{"formula": "GaBP2", "sg": "P3m1", "case": "ε_biax = -1.5% in the (0001) plane", "xc": "hybrid DFT (HSE06)", "volume [Å^3/atom]": 15.4}
{"formula": "AuGeTe4", "sg": "C2/m", "case": "-2.4% biaxial strain in the (010) plane", "xc": "rev-vdW-DF2", "volume [Å^3/atom]": 27.2}
{"formula": "La3AuGa2", "sg": "P4/mmm", "case": "ε_biax = -0.75% in the (001) plane", "xc": "PET-OMat-S (machine-learned potential)", "volume [Å^3/atom]": 26.8}
{"formula": "sanmartinite (ZnWO4)", "case": "uniaxial strain ε = -1% along [010]", "xc": "DFT (r2SCAN)", "volume [Å^3/atom]": 10.9, "measured": "unstrained ZnWO4 (P2/c): volume = 11.03 Å³/atom (diffraction)"}
{"formula": "211 MAX phase Ti2AlC", "xc": "PET-OMat-S (machine-learned potential)", "volume [Å^3/atom]": 14.0}
{"formula": "Ag3InAl2Se6", "sg": "I-4", "xc": "MACE-MPA-0 (machine-learned potential)", "volume [Å^3/atom]": 26.6}
{"formula": "Cs2TiF4Cl2", "sg": "C2/m", "case": "under 1 GPa pressure", "xc": "DFT (r2SCAN)", "volume [Å^3/atom]": 22.2}
{"formula": "CaF2-type CoSi2", "xc": "DFT (PBEsol)", "volume [Å^3/atom]": 12.5, "measured": "volume = 12.87 Å³/atom (diffraction)"}
{"formula": "Pb4STe3", "sg": "C2/m", "xc": "DFT (PBEsol)", "volume [Å^3/atom]": 31.3}
{"formula": "Ge5Si3", "sg": "P-43m", "xc": "DFT (PBEsol)", "volume [Å^3/atom]": 21.6}
{"formula": "HfCu5Al4", "sg": "P4/mmm", "xc": "DFT (PBEsol)", "volume [Å^3/atom]": 13.5}
{"formula": "Sn3C", "sg": "Imm2", "xc": "r2SCAN+SOC", "volume [Å^3/atom]": 26.1}
{"formula": "Mn3MoCo4", "sg": "I4/mmm", "xc": "DFT (PBEsol)", "remark": "doubtful", "volume [Å^3/atom]": 11.0}
{"formula": "CdZn2STe2", "sg": "I-4m2", "xc": "Stillinger-Weber (force field)", "volume [Å^3/atom]": 26.9}
{"formula": "Ti4IrRh3Sb4", "sg": "P-43m", "xc": "PET-OMAD-S (machine-learned potential)", "volume [Å^3/atom]": 18.7}
{"formula": "CsRb2NbSe3Te", "sg": "Cm", "xc": "vdW-DF3-opt2", "volume [Å^3/atom]": 38.0}
{"formula": "CrFeB8", "sg": "P2/m", "xc": "SOGGA", "volume [Å^3/atom]": 7.1}
{"formula": "Ba2BiNbO6", "sg": "C2/m", "case": "uniaxial strain ε = +1.6% along [001]", "xc": "DFT (PBEsol)", "volume [Å^3/atom]": 15.6}
{"formula": "LiAg3O2", "sg": "Amm2", "xc": "DFT (PBEsol)", "volume [Å^3/atom]": 13.5, "measured": "LiAg3O2 (Ibam): volume = 14.10 Å³/atom (diffraction)"}
{"formula": "AgInI4", "sg": "I-4", "xc": "SCAN+rVV10", "volume [Å^3/atom]": 40.2}
{"formula": "Li2LaPd2", "sg": "Fmmm", "xc": "SOGGA", "volume [Å^3/atom]": 18.8}
{"formula": "Zr2MoB6", "sg": "P6/mmm", "xc": "DFT (PBEsol)", "volume [Å^3/atom]": 9.6}
{"formula": "In2CuGa3O6", "sg": "C2/m", "xc": "MACE-MPA-0 (machine-learned potential)", "volume [Å^3/atom]": 12.7}
{"formula": "In3BN2P2", "sg": "P-4m2", "xc": "hybrid DFT (HSE06)", "volume [Å^3/atom]": 16.6}
{"formula": "Mg2SeS", "sg": "P4/mmm", "case": "superlattice with 3/3 periodicity", "xc": "DFT (PBEsol)", "volume [Å^3/atom]": 18.8}
{"formula": "MgCdSSe", "sg": "P3m1", "case": "ε_biax = -1.5% in the (0001) plane", "xc": "DFT-LDA", "volume [Å^3/atom]": 24.0}
{"formula": "CaMgIn", "sg": "P4/nmm", "xc": "DFT (PBEsol)", "volume [Å^3/atom]": 27.1}
{"formula": "NbMoRu", "sg": "P4/nmm", "xc": "DFT (r2SCAN)", "volume [Å^3/atom]": 15.9}
{"formula": "K2CaSn2S4", "sg": "C2/m", "case": "ε_biax = +2.4% in the (100) plane", "xc": "DFT (PBEsol)", "volume [Å^3/atom]": 30.5}
{"formula": "Al4PNSb2", "sg": "Amm2", "xc": "PET-OMat-S (machine-learned potential)", "volume [Å^3/atom]": 21.6}
{"formula": "CrIr2", "sg": "Fmmm", "xc": "hybrid DFT (HSE06)", "volume [Å^3/atom]": 13.1}
{"formula": "CuGa5Te8", "sg": "P-42m", "xc": "PET-OMat-S (machine-learned potential)", "volume [Å^3/atom]": 31.3}